Cr1 Hf1 N4 Ti2 (#65), uniaxial strain ε = -0.5% along [010] / PET-OMat-S (machine-learned potential) / mean atomic volume 10 Å³ per atom
Ga4PAsSb2 (Amm2), at 1.5 GPa / SevenNet-0 (machine-learned potential) / mean atomic volume 25 Å³ per atom
Al4 Co1 Ru3 (#139), +1.5% biaxial strain parallel to (110) / r2SCAN / mean atomic volume 13 Å³ per atom
Ir1 Rh1 Si2 (#11), -1% biaxial strain parallel to (010) / OFR2 / mean atomic volume 14 Å³ per atom
Sr2AuAl (R3m) / PBEsol / mean atomic volume 35 Å³ per atom
C<sub>7</sub>H<sub>5</sub>IO<sub>2</sub> (#4) / r2SCAN+rVV10+SOC / mean atomic volume 12 Å³ per atom [measured: volume 11.98 Å³/atom (153 K, diffraction)]
Ag2Li2TiS4 (I-42m), -1% uniaxial strain along [001] / HSE06 / mean atomic volume 21 Å³ per atom
Sn2 Te3 (#166), -1.5% biaxial strain parallel to (0001) / rVV10 / mean atomic volume 33 Å³ per atom
ordered Mg<sub>0.5</sub>Zn<sub>0.5</sub>Se (#156) / PBEsol / mean atomic volume 24 Å³ per atom
WV2CrN4 (Cmmm) / PBEsol / mean atomic volume 9 Å³ per atom
H1 S2 V1 (#160) / LDA / mean atomic volume 12 Å³ per atom
Sc2TiO (P63/mmc) / r2SCAN / mean atomic volume 16 Å³ per atom